Within r2SCAN, Al<sub>2</sub>TiLa<sub>3</sub>O<sub>9</sub> (P4/mmm) (biaxially strained by +2% in the (001) plane) is found to have a DOS near E<sub>F</sub> (about ±0.4 eV) of 0.179 states/eV per atom, a spin polarisation in the vicinity of the Fermi level of 53.39 % and a max. atomic spin moment m<sub>s</sub> of 0.557 μB.

Within r2SCAN, SnZnFe<sub>4</sub>W<sub>2</sub> (R-3m) (AFM, alternating (10-10) planes) is found to have a DOS near E<sub>F</sub> (about ±0.4 eV) of 0.577 states/eV per atom and a max. atomic spin moment m<sub>s</sub> of 1.756 μB.

Within PBE, Al<sub>2</sub>Ta (I4<sub>1</sub>/amd) (at p = 4 GPa) is found to have a DOS near E<sub>F</sub> (about ±0.4 eV) of 0.427 states/eV per atom.

VNb<sub>4</sub>Se<sub>8</sub> (P6<sub>3</sub>/mmc) (at p = 4 GPa) was studied in PBEsol, where its DOS near E<sub>F</sub> (about ±0.4 eV) equals 0.392 states/eV per atom, its spin polarisation in the vicinity of the Fermi level equals 34.57 % and its max. atomic spin moment m<sub>s</sub> equals 1.410 μB.

Within PBEsol, iron(II) orthogermanate (Fd-3m) is found to have a DOS near E<sub>F</sub> (about ±0.4 eV) of 0.461 states/eV per atom, a spin polarisation in the vicinity of the Fermi level of -98.94 % and a max. atomic spin moment m<sub>s</sub> of 3.560 μB. Experimentally, it has an ordered moment of 4.05 μB (for Fe, 1.8 K, neutron powder diffraction).

Ge2Si5C5 (P3m1) (at 2 GPa) was studied in r²SCAN+rVV10, where its DOS near E<sub>F</sub> (about ±0.4 eV) equals 0.197 states/eV per atom.

Within PBEsol, Al<sub>6</sub>Co<sub>5</sub>Rh (P4/mmm) (remark: doubtful) is found to have a DOS near E<sub>F</sub> (about ±0.4 eV) of 0.417 states/eV per atom.

Within LAK, NbTaO<sub>4</sub> (P2<sub>1</sub>/c) is found to have a DOS near E<sub>F</sub> (about ±0.4 eV) of 0.392 states/eV per atom.